Calculated properties

- Ba2SrWO6 (space group R-3), +1% uniaxial strain along [0001]: GGA-PBEsol volume 15.7 Å³/atom
- La4P2O3 (space group P-6m2, no. 187): MACE-MPA-0 (machine-learned potential) elastic constant C11 119.5 GPa, elastic constant C12 77.16 GPa, elastic constant C13 62.77 GPa, elastic constant C33 167.0 GPa, elastic constant C44 -3.53 GPa
- Fe3Co3Ni4 (space group P4mm): GGA-PBE magnetic moment 1.55 μB/atom [experimental value: Fe3Co3Ni4 (alloy, Fm-3m): saturation moment per atom 1.459 μB (saturation magnetisation from 60-300 K extrapolated to 0 K)]
- ordered BeSe0.25Te0.75 (space group P-4m2, no. 115): GGA-PBEsol calculated band gap 1.73 eV
- SrFeOS (space group Pmmm): GGA-PBE volume 18.7 Å³/atom
- Sn2SeTe (space group R-3m), at 1.5 GPa: GGA-PBEsol volume 27.8 Å³/atom
- ZnHg2Cd2Te5 (space group R3m, no. 160), +0.75% equibiaxial strain in (0001): GGA-PBE energy relative to the unstrained cell 0.701 meV/atom, mean in-plane stress, positive in tension 0.493 GPa
- ordered W0.25Mo0.75 (space group Cmmm, no. 65), uniaxial [010] strain of -4.5%, laterally clamped: PET-OMAD-S (machine-learned potential) (remark: without LO-TO splitting) highest zone-center phonon 280 cm-1
- Lu2GaAlO6 (space group R3): GGA-PBEsol formation energy -3.15 eV/atom
- GaBAs2 (space group R3m, no. 160): HSE06 calculated smallest direct gap 1.005 eV
- In5GaN6 (space group Pmm2), +4.5% biaxial strain in the (001) plane: MACE-MPA-0 (machine-learned potential) energy relative to the unstrained cell 23.21 meV/atom, mean in-plane stress, positive in tension 5.170 GPa
- Mo3Si5C8 (space group P3m1, no. 156), +1% equibiaxial strain in (10-10): r²SCAN volume 11.5 Å³/atom
- W2CuLi2O8 (space group P-1, no. 2), uniaxially strained by +3% along [100]: GGA-PBE lattice constant a 5.245 Å, lattice constant b 5.454 Å, lattice constant c 5.938 Å, density 6.374 g/cm³, mean distance to the nearest neighbour 1.885 Å, shortest distance from Li to its first shell of neighbours 2.017 Å [experimental value: W2CuLi2O8 (P-1): a = 4.962, b = 5.492, c = 5.884 Å (powder XRD, on the paper's own axes)]
- AuLuGe (space group P63mc, no. 186), uniaxial [0001] strain of +1%, laterally clamped: GGA-PBE energy relative to the unstrained cell 0.732 meV/atom, uniaxial stress, positive in tension 1.264 GPa
- HfSr2GeO6 (space group Fm-3m, no. 225): r²SCAN (remark: doubtful) hole mass (harmonic mean over directions) 1.189 m_e
- MnMgS2 (space group P-4m2, no. 115): AM05+U magnetic moment 0.00 μB/atom
- face-centered cubic copper: r²SCAN volume 11.6 Å³/atom [experimental value: volume 11.81 Å³/atom (diffraction)]
- B2NAs (space group P-6m2, no. 187): rev-vdW-DF2 hole mass (harmonic mean over directions) 0.120 m_e
- L12 Rh3V: SevenNet-0 (machine-learned potential) lowest optical phonon at the zone centre (negative if imaginary) 103.0 cm⁻¹
- Zn4S3O (space group Cm, no. 8), +2.4% equibiaxial strain in (010): GGA-PBEsol calculated band gap 0.40 eV
- ordered Sc0.5Ga0.5N (space group R-3m, no. 166): r2SCAN+rVV10 (remark: doubtful: it includes the strain energy of another functional's geometry) formation energy -1.26 eV/atom
- Sn2C5Si (space group R3m): SCAN density of states within about 0.2 eV of the Fermi level 0.058 states/eV per atom
- BAl3P2As2 (space group P3m1, no. 156): HSE06 calculated band gap 1.41 eV
- RbCsGe2Br6 (space group P4/mmm, no. 123): GGA-PBE hole mass (harmonic mean over directions) 0.076 m_e